Calculated properties

Mn₁₁Cu₂Ga₇ (space group #123)
functional: DFT-r2SCAN
atomic volume: 14.1 Å3/atom

KCuNiO3 (space group C2/c)
functional: DFT-r2SCAN
E_f: -1.12 eV/atom

Ba4AuPbBi (space group I212121)
functional: DFT-PBE
net spin moment: 0.00 μB/atom

Sr₅CuF₁₂ (space group #12)
functional: DFT-r2SCAN
D_calc: 4.30 g/cc
decomposition energy ΔEd (compound minus competing phases): 12 meV atom⁻¹
atomization energy per atom: 5.13 eV/atom

KNaF2 (space group Fd-3m)
functional: DFT-PBEsol
E_f: -2.68 eV/atom

Nd₃Pt₃Bi₄ (space group #160)
functional: DFT-r2SCAN
remark: 4f moments left out; the magnetic order is undecided
net spin moment: 0.07 μB/atom

EuPd₂Sb₂ (space group #129)
functional: DFT-r2SCAN
atomic volume: 22.9 Å3/atom

NiCrO(AsO₄) (space group #15)
functional: r2SCAN+U
degree of spin polarisation of a current flowing in the best direction: 0.0 %
maximum altermagnetic spin splitting: 0.00 eV
mean altermagnetic band splitting: 0.000 eV
altermagnetic (AM) stabilisation energy ΔE = min(E_non-AM) − min(EAM): -4.7 meV per magnetic atom

KBiO₂ (space group #15)
functional: DFT-PBE
atomic volume: 20.4 Å3/atom
measured: volume = 18.92 Å³/atom (diffraction)

Ti₆AgAu (space group #123), no spin
functional: DFT-r2SCAN
incompressibility: 127 GPa

Ba₅PdTl₂ (space group #69)
functional: DFT-r2SCAN
E_f: -0.44 eV/atom

RbMoRe₂As₃ (space group #11)
functional: mBJ
calculated difference between the lowest direct gap and the fundamental band gap in mBJ: 0.12 eV